DFT results

NaCuF3 perovskite by HSE06 => calculated energy gap 4.60 eV
Bi3OsO7 [P21] by r2SCAN => calculated energy gap 0.59 eV
Bi2CuO4 [I4/mmm] by HSE06 => calculated energy gap 1.96 eV [lab value: Bi2CuO4 (P4/ncc): band gap = 1.8 eV (p-type)]
CaB2O4 [P21, No. 4] by DD-r²SCANH => calculated energy gap 10.27 eV
LiBe4In4Al5Si6N20 [Pc] by HSE06 => calculated energy gap 4.46 eV
KRu3Mo2O14 [R-3m, No. 166] by r²SCAN+U => calculated energy gap 0.00 eV
Cu2C [R-3m] by r2SCAN => calculated energy gap 0.00 eV
MgB2C4 [C2/c, No. 15] by HSE06 => calculated energy gap 0.36 eV
Pb2ZrO5 [I4/mmm, No. 139] by r²SCAN+rVV10 => calculated energy gap 0.44 eV
Ba4Sb2O9 [C2/c, No. 15] by HSE06 => calculated energy gap 2.85 eV
Mg3BiAs2P [P-3m1] by r²SCAN+rVV10 => calculated energy gap 0.00 eV
Mg10Mn2V3O15 [Cm] by r²SCAN+U => calculated energy gap 2.37 eV
LaNbO [P21/m, No. 11] by r2SCAN => calculated energy gap 0.00 eV
Li3PO4 [P-43n, No. 218] by HSE06 => calculated energy gap 7.49 eV [lab value: Li3PO4 (Pnma): optical gap = 8.37 eV (single crystal, 78 K, optical absorption edge at K = 100 cm-1)]
LiBC7 [Pnma, No. 62] by HSE06 => calculated energy gap 0.59 eV
Be3P2 [Ia-3, No. 206] by HSE06 => calculated energy gap 1.49 eV
ordered GaAs0.25P0.75 [P-43m, No. 215] by HSE06 => calculated energy gap 1.95 eV [lab value: GaAs0.25P0.75 (alloy, F-43m): band gap = 2.12 eV (300 K, indirect, single-crystal epitaxial film, optical measurement)]
CrO2 [Pbcn, No. 60] by r²SCAN+U => calculated energy gap 0.00 eV
NaSrOsSiO6 [F-43m, No. 216] by HSE06 => calculated energy gap 2.16 eV
K3Ta2TcO8F [P4/mmm, No. 123] by r2SCAN => calculated energy gap 0.00 eV
CuInZrTe4 [Pm] by r²SCAN+rVV10 => calculated energy gap 0.31 eV
PbCu6O8 [Fm-3m] by r²SCAN+U+rVV10 => calculated energy gap 0.92 eV
NiSe [C2/m] by r²SCAN+rVV10 => calculated energy gap 0.00 eV
Fe4AlGeO8 [P21, No. 4] by r2SCAN => calculated energy gap 0.45 eV